Simulation summary

Crystal  Symmetry  Case  Functional  Remark  Result  observed
perovskite-type DyRh3B  -  -  DFT-r2SCAN  -  volume 14.5 Å³/atom  volume 14.48 Å³/atom (diffraction)
Ga3 Sc2 Zn3  Pmmm  interstitial boron  DFT-r2SCAN  with the framework broken  binding energy of one added B atom -1.00 eV  -
Al2 Gd1 Ge2  P-3m1  (0001) surface plane  DFT-r2SCAN  -  work function 4.14 eV  -
Ca1 F5 Fe1  P21/c  (011) surface plane  r2SCAN+U  -  surface energy 0.53 J/m2  -
Ga1 Ge1 Li1  P63mc  -  r2SCAN+rVV10  -  elongation of the equilibrium shape 1.05; flatness of the equilibrium shape 1; share of the equilibrium shape on its main form of face 24 %; mean surface energy of the equilibrium shape 0.96 J/m²; formation energy of a 5 nm particle -0.192 eV per atom; sphericity of the equilibrium shape 0.95  -
Cd7 Na6 S10  Cm  -  r2SCAN+rVV10  -  density 3.87 g/cm³; energy above competing phases 17 meV/atom; cohesive energy 3.03 eV/atom  -
BeZnGe2As4  I-42m  interstitial F  the study of a defect (r2SCAN, against HSE06's band edges)  -  defect's formation energy in mid-gap, under the growth that favours it 3.01 eV; interstitial's formation energy in mid-gap, from its element -1.85 eV  -
Ir3 Ru4  R-3m  (10-14) surface plane  DFT-r2SCAN  -  surface energy 2.94 J/m2  -